Simulation summary

According to PET-OMAD-S (machine-learned potential), rutile germania (space group P42/mnm) has a mean atomic volume of 9.4 Å^3/atom. Experimentally, GeO2 (P42/mnm) has a volume of 9.23 Å³/atom (diffraction).
According to DFT-LDA, Ag at the Au position (Ag_Au) in A15 Ti3Au (substituted fraction x = 1/8) (remark: doubtful: it includes the strain energy of another functional's geometry) has a substitution energy E_sub of 1.48 eV.
At the DFT-LDA level, a nanosheet of zirconium trisulfide shows an electron affinity (EA) of 5.14 eV.
According to DFT-LDA, the (100) surface of matlockite (PbFCl) (thickness t = 6.1 Å) has an electron affinity (EA) of 3.31 eV.
At the SevenNet-0 (machine-learned potential) level, substitutional Sn (Sn_C) in carbon (space group Ia-3) (substituted fraction x = 1/32) shows a substitution energy E_sub of 6.01 eV.
According to PET-OMat-S (machine-learned potential), Al at the Zn position (Al_Zn) (next to 3 S and 1 Te) in Zn2STe (space group R3m) (substituted fraction x = 1/14) has a substitution energy E_sub of 0.41 eV.
At the rev-vdW-DF2 level, Nb at the Ti position (Nb_Ti) in PbTiSe3 (space group R3m) (14.3% Nb-doped) shows a D(E) averaged from about 0.4 eV below to about 0.4 eV above EF of 0.475 states/eV per atom.
At the r²SCAN level, WC-type niobium mononitride(11-20) surface (thickness t = 5.8 Å) shows a D(E) averaged from about 0.2 eV below to about 0.2 eV above EF of 0.577 states/eV per atom.
According to PET-OMat-S (machine-learned potential), Pd2GeSi(100) surface (space group Pmn21) (thickness t = 7.0 Å) has a surface energy per unit area of 1.06 J/m^2.
According to r²SCAN, a neutral Ta vacancy (next to 3 C and 3 N) in Ta2Nb2CN3 (space group P3m1) (32-atom cell) has a D(E) averaged from about 0.4 eV below to about 0.4 eV above EF of 0.267 states/eV per atom.
At the GGA-PBEsol level, Pb at the Ga position (Pb_Ga) in InGaAsSb (space group P3m1) (substituted fraction x = 1/9) shows a substitution energy E_sub of 0.71 eV.
According to GGA-PBEsol, AgBiTeCl2 (space group Cmcm) has a mean atomic volume of 27.7 Å^3/atom.
According to PET-OMat-S (machine-learned potential), TiRuO4(010) surface (space group Cmmm) (thickness t = 13.3 Å) has a surface energy per unit area of 0.49 J/m^2.
According to BLYP, PdPtSbBi(11-20) surface (space group P3m1) (thickness t = 6.3 Å) has a vacuum work function of 4.10 eV.
According to AM05, In at the Si position (In_Si) in Ge3Si3N8 (space group R3) (substituted fraction x = 1/6) (remark: doubtful: it includes the strain energy of another functional's geometry) has a substitution energy E_sub of 4.06 eV.
According to r²SCAN+rVV10, a thin film exposing the (001) face of HfNi4As2 (film thickness ~8 Å, plane indexed on the ordered lattice) has a D(E) averaged from about 0.2 eV below to about 0.2 eV above EF of 0.786 states/eV per atom.
At the GGA-PBE level, a neutral O-site vacancy (V_O) (site 1 of 3) in Sn3GeO8 (space group Cmmm) (24-atom host supercell) shows an average outward breathing displacement of the defect's nearest neighbours of -0.002 Å and a maximum atomic displacement in the host lattice of 0.416 Å.
At the DFT-LDA level, BiSbSeTe2 (space group R3m) (remark: doubtful: it includes the strain energy of another functional's geometry) shows an E_f of -0.21 eV per atom.
According to DFT-LDA, epsilon-FeSi-type nickel monosilicide (remark: doubtful: it includes the strain energy of another functional's geometry) has an E_f of -0.50 eV per atom. As measured, NiSi (Pnma) has a formation enthalpy of -89.6 kJ/mol (298 K).
According to r²SCAN+D3(BJ)-ATM, Zn4S3Se(11-20) surface (space group P3m1) (thickness t = 9.6 Å) has an ionization potential (IP) of 6.20 eV.
At the SevenNet-l3i5 (machine-learned potential) level, ilmenite-type zinc metastannate(0001) surface (space group R-3) (thickness t = 9.4 Å) shows a surface energy per unit area of 0.33 J/m^2.
At the r²SCAN level, rock-salt tin(II) telluride(110) surface (thickness t = 4.5 Å) shows an ionization potential (IP) of 4.76 eV.
At the GGA-PBEsol level, a neutral As-site vacancy (V_As) (site 3 of 4) in Ge3As4 (space group P31c) (supercell size: 28 atoms, chemical potential limit: Ge-rich) shows a ΔEf of 1.06 eV.
At the GGA-PBE level, alpha-AlF3 (space group R-3c) shows a cell length a of 5.053 Å and a c lattice constant of 12.61 Å. Measurements on it find a = 4.931, c = 12.446 Å (powder X-ray diffraction).